{"formula": "Cu3Au-type Ir₃Ti", "case": "+2% biaxial strain in the (001) plane, other dimensions held", "xc": "DFT (r2SCAN)", "mean distance to the nearest neighbour [Å]": 2.750, "shortest distance from Ti to its first shell of neighbours [Å]": 2.750, "longest distance from Ti to its first shell of neighbours [Å]": 2.777}
{"formula": "Mg2V2I3Br5", "sg": "Cm", "xc": "r2SCAN+D3(BJ)", "remark": "not the ground state", "net moment [μB per atom]": 0.50}
{"formula": "La₂SeO₅", "sg": "Aem2, no. 39", "xc": "DFT (PBEsol)", "computed band gap [eV]": 3.57}
{"formula": "CoRuVSi₃", "sg": "R3m, no. 160", "xc": "SevenNet-0 (machine-learned potential)", "lowest optical phonon at the zone centre (negative if imaginary) [cm⁻¹]": 68.19}
{"formula": "Cd₂Mg₂Ca", "sg": "I4/mmm, no. 139", "case": "on the lattice of CaMg2Zn2", "xc": "hybrid DFT (HSE06)", "density of states within about 0.2 eV of the Fermi level [states/eV per atom]": 0.451}
{"formula": "Ga₂BaSe₂Te₂", "sg": "Cccm, no. 66", "xc": "DFT (PBEsol)", "elastic Debye temperature [K]": 181.1}
{"formula": "NbScS₄", "sg": "P2/c, no. 13", "xc": "vdW-DF2", "mean electron mass [electron masses]": 1.01}
{"formula": "OsB", "sg": "P-6m2", "xc": "BLYP", "density of states within about 0.2 eV of the Fermi level [states/eV per atom]": 0.298, "mean Fermi velocity [10⁵ m/s]": 6.742}
{"formula": "TiGeSi₂O₈", "sg": "Immm, no. 71", "xc": "hybrid DFT (HSE06)", "computed band gap [eV]": 3.51}
{"formula": "NOClF₄", "sg": "I4cm, no. 108", "xc": "PBEsol+D3(BJ)", "lowest optical phonon at the zone centre (negative if imaginary) [cm⁻¹]": 43.50}
{"formula": "CuZnHf₄", "sg": "P4/mmm, no. 123", "xc": "hybrid DFT (HSE06)", "computed band gap [eV]": 0.00}
{"formula": "HgRuSr₂O₆", "sg": "C2/m, no. 12", "xc": "DFT (r2SCAN)", "mean distance from the Hg site to its 6 nearest neighbours [Å]": 2.338}
{"formula": "In₄Sr", "sg": "I4/mmm, no. 139", "case": "on the lattice of KIn4", "xc": "hybrid DFT (HSE06)", "remark": "without LO-TO splitting", "top optical phonon [cm⁻¹]": 153}
{"formula": "PtCl₃I", "sg": "C2/m, no. 12", "case": "-1.2% biaxial strain in the (001) plane", "xc": "rVV10", "remark": "without LO-TO splitting", "top optical phonon [cm⁻¹]": 301}
{"formula": "InScY₂N₄", "sg": "Pmmm, no. 47", "case": "at 5 GPa", "xc": "DFT (r2SCAN)", "longest distance from In to its first shell of neighbours [Å]": 2.426, "change in volume [%]": -2.621}
{"formula": "Cd₄ZnS₂Se₃", "sg": "R3m, no. 160", "case": "+2% biaxial strain in the (0001) plane", "xc": "hybrid DFT (HSE06)", "lowest optical phonon at the zone centre (negative if imaginary) [cm⁻¹]": 28.04}
{"formula": "Ga₃Al₃InP₄Sb₃", "sg": "Cm, no. 8", "case": "-3% biaxial strain in the (001) plane", "xc": "DFT (PBEsol)", "remark": "without LO-TO splitting", "top optical phonon [cm⁻¹]": 444}
{"formula": "CuSiAsS", "sg": "R3m, no. 160", "xc": "SevenNet-0 (machine-learned potential)", "volume [Å³ per atom]": 19.5}
{"formula": "ZnLa3O", "sg": "Pm-3m", "case": "on the lattice of MgLa3O", "xc": "HSE12s", "lowest optical phonon at the zone centre (negative if imaginary) [cm⁻¹]": 68.15}
{"formula": "NaRuF6", "sg": "R-3", "xc": "DFT (PBEsol)", "remark": "doubtful: it relaxed to a cell whose proportions differ from the given one's by over 8%", "net moment [μB per atom]": 0.38}
{"formula": "Zn2HgSTe2", "sg": "Imm2", "xc": "DFT (r2SCAN)", "energy of formation [eV per atom]": -0.48}
{"formula": "FeIr3", "sg": "P4/mmm", "case": "+2.25% biaxial strain in the (001) plane, other dimensions held", "xc": "BEEF-vdW", "density of states within about 0.4 eV of the Fermi level [states/eV per atom]": 1.153, "largest spin moment on one atom [μB]": 2.867, "energy relative to the unstrained cell [meV/atom]": 25.03, "mean in-plane stress, positive in tension [GPa]": 12.03}
{"formula": "SnBaTe₂", "sg": "R-3m, no. 166", "xc": "HSEsol", "volume [Å³ per atom]": 36.7}
{"formula": "pyrochlore Sc2Si2O7", "sg": "Fd-3m", "case": "at 8 GPa", "xc": "hybrid DFT (HSE06)", "volume [Å³ per atom]": 8.8, "measured": "Sc2Si2O7 (C2/m) at ambient pressure: volume 11.47 Å³/atom (diffraction)"}
{"formula": "GaIn₃S₃Se₃", "sg": "R3, no. 146", "case": "-1% biaxial strain in the (0001) plane", "xc": "DFT (r2SCAN)", "energy relative to the unstrained cell [meV/atom]": 2.191, "mean in-plane stress, positive in tension [GPa]": -1.546}
{"formula": "ZnMnSi", "sg": "P4/nmm, no. 129", "xc": "SevenNet-0 (machine-learned potential)", "remark": "not the ground state", "volume [Å³ per atom]": 13.8}
{"formula": "Sn₅Ge₄Si", "sg": "Imm2, no. 44", "xc": "DFT (r2SCAN)", "density of states within about 0.2 eV of the Fermi level [states/eV per atom]": 0.047}
{"formula": "CaBa₂F₆", "sg": "Immm, no. 71", "xc": "DFT (PBEsol)", "volume [Å³ per atom]": 17.2}
{"formula": "kesterite Cu2ZnSnSe4", "sg": "I-4", "xc": "DFT (r2SCAN)", "lowest optical phonon at the zone centre (negative if imaginary) [cm⁻¹]": 60.96, "mean lattice thermal conductivity at 300 K [W/(m K)]": 7.069, "lattice thermal conductivity across the c axis at 300 K [W/(m K)]": 6.926, "lattice thermal conductivity along the c axis at 300 K [W/(m K)]": 7.356, "mean lattice thermal conductivity at 300 K with a single isotope of each element [W/(m K)]": 7.140, "measured": "thermal conductivity 3.75 W/(m K) (at slightly above 300 K, on a pressed powder), thermal conductivity 3.2 W/(m K), thermal conductivity 3.3 W/(m K) (300 K)"}
{"formula": "PbTiSe3", "sg": "P-1", "xc": "DFT (PBEsol)", "transverse speed of sound in a polycrystal [km/s]": 1.442, "elastic Debye temperature [K]": 166.6}
{"formula": "PdScSi", "sg": "P6₃/mmc, no. 194", "xc": "DFT (r2SCAN)", "density [g/cm³]": 6.030, "mean distance to the nearest neighbour [Å]": 2.613, "lattice constant a [Å]": 4.260, "lattice constant c [Å]": 6.290, "mean distance from the Sc site to its 12 nearest neighbours [Å]": 2.919}
{"formula": "Ga3AlN3As", "sg": "R3m", "case": "on the lattice of Ga3AlN3P", "xc": "hybrid DFT (HSE06)", "computed band gap [eV]": 0.40}